r2SCAN meta-GGA gives orthorhombic ScVSb (space group No. 62) an atomic volume of 19.4 Å3/atom.

HSE06 hybrid DFT gives NaLiZnSe2 (space group C2/m) an atomic volume of 22.5 Å3/atom.

r2SCAN meta-GGA predicts that rhombohedral Ca$_{2}$AsI (space group No. 166) has an atomic volume of 31.0 Å3/atom. In the lab, Ca2AsI (R-3m) shows a volume of 31.10 Å³/atom (diffraction).

DFT (PBEsol) predicts that rhombohedral Co$_{2}$AgCu (space group No. 160) has an atomic volume of 12.3 Å3/atom.

HSE06 hybrid DFT predicts that SrCaMgPSb (space group Cmc21) has an atomic volume of 28.6 Å3/atom.

HSE06 hybrid DFT gives Ag3AuIn8 (space group Ibam) an atomic volume of 22.7 Å3/atom.

rev-vdW-DF2 predicts that monoclinic ordered BiSbS$_{1.5}$Te$_{1.5}$ (space group No. 6) has an atomic volume of 29.9 Å3/atom.

DFT (PBEsol) predicts that tetragonal magnesium carbodiimide (space group No. 122) has an atomic volume of 13.9 Å3/atom.

DFT (PBEsol) gives hcp metallic silver an atomic volume of 16.7 Å3/atom. Experimentally, it has a volume of 17.81 Å³/atom (diffraction).

DFT (PBEsol) predicts that Cr3Si-type V$_{3}$Ge has an atomic volume of 13.1 Å3/atom. When V3Ge (Pm-3n) is measured, the volume is 13.69 Å³/atom (diffraction).

vdW-DF-cx predicts that monoclinic Ba$_{2}$Ir$_{2}$S$_{3}$O (space group No. 6) has an atomic volume of 22.4 Å3/atom.

EAM (force field) predicts that monoclinic Cu$_{7}$Al$_{3}$ (space group No. 12) has an atomic volume of 12.2 Å3/atom.

r2SCAN meta-GGA gives α-calcium pentafluoroaluminate (space group No. 15) an atomic volume of 13.1 Å3/atom. When it is measured, the volume is 13.09 Å³/atom (diffraction).

r2SCAN meta-GGA predicts that Ra2IBr7 (space group P1) has an atomic volume of 37.3 Å3/atom.

DFT (PBEsol) gives monoclinic Sc$_{8}$AgGa$_{2}$ (space group No. 12) an atomic volume of 21.3 Å3/atom.

r2SCAN meta-GGA predicts that orthorhombic La$_{2}$Cu$_{4}$GeSbP$_{2}$ (space group No. 24) has an atomic volume of 18.3 Å3/atom.

SevenNet-l3i5+D3(BJ) (machine-learned potential) gives monoclinic ordered Ge$_{0.5}$Si$_{0.5}$O$_{2}$ (space group No. 14) an atomic volume of 8.6 Å3/atom.

PET-OMat-S (machine-learned potential) gives Ca5S4Se (space group C2/m) an atomic volume of 24.0 Å3/atom.

SevenNet-l3i5 (machine-learned potential) predicts that ZnPbS2 (space group P4/mmm) has an atomic volume of 22.3 Å3/atom.

r2SCAN meta-GGA predicts that orthorhombic MgPd$_{5}$AlGa (space group No. 42) has an atomic volume of 14.8 Å3/atom.

DFT (PBEsol) predicts that trigonal Cs$_{3}$F$_{2}$Cl (space group No. 164) has an atomic volume of 30.5 Å3/atom.

HSE06 hybrid DFT gives orthorhombic BaMg$_{2}$Te$_{3}$ (space group No. 71) an atomic volume of 33.1 Å3/atom.

Stillinger-Weber (force field) predicts that trigonal Cd$_{2}$HgS$_{3}$ (space group No. 156) has an atomic volume of 24.9 Å3/atom.

HSE06 hybrid DFT gives Mg2HgZnS4 (space group I-42m) an atomic volume of 22.7 Å3/atom.

DFT (PBEsol) predicts that tetragonal Mg$_{4}$Ag$_{3}$Ga (space group No. 123) has an atomic volume of 17.9 Å3/atom.

AM05 gives cubic ordered KI$_{0.25}$Cl$_{0.75}$ (space group No. 221) an atomic volume of 36.3 Å3/atom.

r2SCAN meta-GGA predicts that Y5Ga2Ge2 (space group Cm) has an atomic volume of 24.3 Å3/atom.

PET-OMat-S (machine-learned potential) gives orthorhombic TiTa (space group No. 65) an atomic volume of 17.7 Å3/atom.

r2SCAN meta-GGA predicts that orthorhombic BaMgGe (space group No. 63) has an atomic volume of 30.9 Å3/atom. Experiment gives BaMgGe (P4/nmm) a volume of 28.42 Å³/atom (diffraction).

r2SCAN meta-GGA gives monoclinic Mg$_{2}$Au$_{3}$AgHg$_{3}$ (space group No. 8) an atomic volume of 19.1 Å3/atom.

HSEsol predicts that InAlGaAs2Sb (space group P1) has an atomic volume of 25.9 Å3/atom.

HSE06 hybrid DFT predicts that rhombohedral Tl$_{3}$WO$_{3}$F$_{3}$ (space group No. 146) (remark: doubtful: it relaxed to a cell whose proportions differ from the given one's by over 8%) has an atomic volume of 19.5 Å3/atom.